Simulation summary

* ScHfPt4Ge2 (Amm2): r2SCAN interband ε2 (3 eV) 16, interband ε2 (5 eV) 9.9
* C6H16Ag2Cl4N2 (P21/c): r²SCAN+rVV10 hole density of states mass 6.8 m_e, effective density of valence states at 300 K 4.5e+20 per cm³, distance to the next valence band 0.00 eV
* Bi₂RuTi₆ (P6̄2m, hexagonal): r2SCAN field gradient Vzz (Ru) 16.7 ×10²¹ V/m², field gradient's asymmetry (Ru) 0.01, quadrupole coupling size (Ru) 186 MHz, highest NQR line (Ru) 55.8 MHz, field gradient Vzz (Bi) 14.2 ×10²¹ V/m², field gradient's asymmetry (Bi) 0.03
* AuBa₂GeSi₂ (Fmmm, orthorhombic): r2SCAN permittivity at 633 nm (ε1) 6.6, permittivity at 633 nm (ε2) 15
* Ba₂Bi₂Ga₃ (C2/m, monoclinic): r²SCAN+rVV10 band centre from the Fermi level (filled shells, Bi 6s) -11.03 eV, electrons per atom (filled shells, Bi 6p) 3.8, band centre from the Fermi level (filled shells, Bi 6p) -2.50 eV
* BiCa₂O₆Ta (P2₁/m, monoclinic): r2SCAN nearest neighbours (Ta–O) 1.97 Å, nearest neighbours (Bi–O) 2.22 Å, nearest neighbours (Ca–O) 2.22 Å
* CdCu₂S₂SiTe₂ (Fmm2, orthorhombic): r2SCAN mean Bader basin volume (Cu) 15.4 Å³, mean Bader basin volume (Cd) 21.5 Å³, mean Bader basin volume (Si) 11.0 Å³, mean Bader basin volume (Te) 35.2 Å³, mean Bader basin volume (S) 26.3 Å³
* SrCoPdAs2 (I-4m2): r2SCAN (remark: metallic, and in good metals electrons carry most of the heat) bulk over shear modulus 2.02, longitudinal sound speed 4.06 km/s, transverse sound speed 2.21 km/s, mean sound speed 2.47 km/s, Debye temperature 272 K, minimum lattice thermal conductivity 0.65 W/(m K)
* F₆NiTi (R3̄, rhombohedral): r²SCAN+U shifted to the HSE06 gap refractive index at 589 nm (across c) 1.64, refractive index at 589 nm (along c) 1.65
* Ni₂SiZr (Cmcm, orthorhombic): r2SCAN nearest neighbours (Ni–Si) 2.33 Å, nearest neighbours (Zr–Si) 2.66 Å
* ScCr6GaGe5 (Pm): r2SCAN quadrupole coupling size (Ga) 57.9 MHz, highest NQR line (Ga) 29.2 MHz
* Ca₂Ni₅Si₄ (Fmmm, orthorhombic): r2SCAN resistivity times mean free path along worst axis 18.0 ×10⁻¹⁶ Ω m²
* O₄TeZn (Pnc2, orthorhombic): r2SCAN shear modulus 79.2 GPa, Young's modulus 204 GPa, Poisson ratio 0.29, density 6.44 g/cm³, hydrostatic bulk modulus 162 GPa, universal anisotropy index 0.68
* C₃H₄N₆O₄ (Pna2₁, orthorhombic): r²SCAN+rVV10 hole mass (along c) 2.3 m_e, hole mass (along a) 7.7 m_e, hole mass (along b) 14 m_e
* CaCu₂Si (R3m, rhombohedral): r2SCAN width of hyperbolic range 0.10 eV, mean interband ε2 from 800 to 2500 nm 16
* perovskite CrO₃Tl: r²SCAN+U Neel temperature 59 K, mean field temperature 78 K, Curie Weiss temperature -90 K, magnon bandwidth 16 meV, fastest magnon speed 6.1 km/s, slowest magnon speed 4.1 km/s [measured: Néel temperature = 89 K (by magnetic susceptibility and heat capacity)]
* IrMg₄Y₉ (P6₃/mmc, hexagonal): r2SCAN states at Fermi level with spin-orbit coupling 0.71 per eV per atom, cohesive energy with spin-orbit coupling 3.82 eV/atom
* CaF₅Y (C2/c, monoclinic): HSE06 computed band gap 9.44 eV
* Al₈Pd₃Sr₃ (Immm, orthorhombic): r2SCAN interband ε2 (0.5 eV) 29, interband ε2 (0.75 eV) 38, interband ε2 (1 eV) 31, interband ε2 (1.25 eV) 28, interband ε2 (1.5 eV) 28, interband ε2 (2 eV) 19
* TiCu3Ga (Cmcm): r2SCAN states at the Fermi level 0.38 per eV per atom
* GaSc₂Te (Cmcm, orthorhombic): r2SCAN colour CIELAB (L*) 67, colour CIELAB (a*) 1, colour CIELAB (b*) 5, colour CIELAB (C*) 5
* olivine-type S₄Tm₂Zn: r2SCAN bulk modulus 75 GPa
* Au₆Mn₂Zn (P4₂/mnm, tetragonal): r2SCAN sizes of spin moments (with spin-orbit coupling, Mn) 4.21 μB, net spin moment (with spin-orbit coupling) 8.68 μB per formula unit
* AgMgO₈S₂ (C2/m, monoclinic): r2SCAN density 3.66 g/cm³
* Ba₂Mg₃Zn (R3̄m, rhombohedral): r2SCAN nearest neighbours (Mg–Mg) 3.21 Å, nearest neighbours (Mg–Zn) 3.25 Å, nearest neighbours (Ba–Zn) 3.76 Å
* O₃SY₃ (R3̄, rhombohedral): GW (G₀W₀@r²SCAN) computed least direct gap 2.18 eV, quasiparticle weight at valence top 0.76, quasiparticle weight at conduction bottom 0.79, computed band gap with spin-orbit coupling 1.83 eV, computed least direct gap with spin-orbit coupling 2.18 eV
* Nb2O2(Se2O5)(SeO3)2 (Pc): r2SCAN mean electron mass 1.90 electron masses
* H₃O₃Yb (R3̄, rhombohedral): r2SCAN other spins edge below the valence band top 0.61 eV, other spins edge above the conduction band bottom 3.64 eV
* Au₅CuGa₄ (C2/m, monoclinic): r2SCAN field gradient Vzz (Cu) 2.87 ×10²¹ V/m², field gradient's asymmetry (Cu) 0.68, quadrupole coupling size (Cu) 15.3 MHz, highest NQR line (Cu) 8.20 MHz
* ZnAl (R-3m): r2SCAN width of hyperbolic range 0.00 eV, mean interband ε2 from 800 to 2500 nm 57
* Se₃Th (P2₁/m, monoclinic): r²SCAN+rVV10 elastic constant (C11) 72.7 GPa, elastic constant (C12) 20.9 GPa, elastic constant (C13) 14.0 GPa, elastic constant (C22) 93.5 GPa, elastic constant (C23) 22.5 GPa, elastic constant (C33) 35.6 GPa
* Ba₄PdSr₂ (C2/m, monoclinic): r2SCAN mean Bader basin volume (Ba) 56.0 Å³, mean Bader basin volume (Sr) 58.1 Å³, mean Bader basin volume (Pd) 49.6 Å³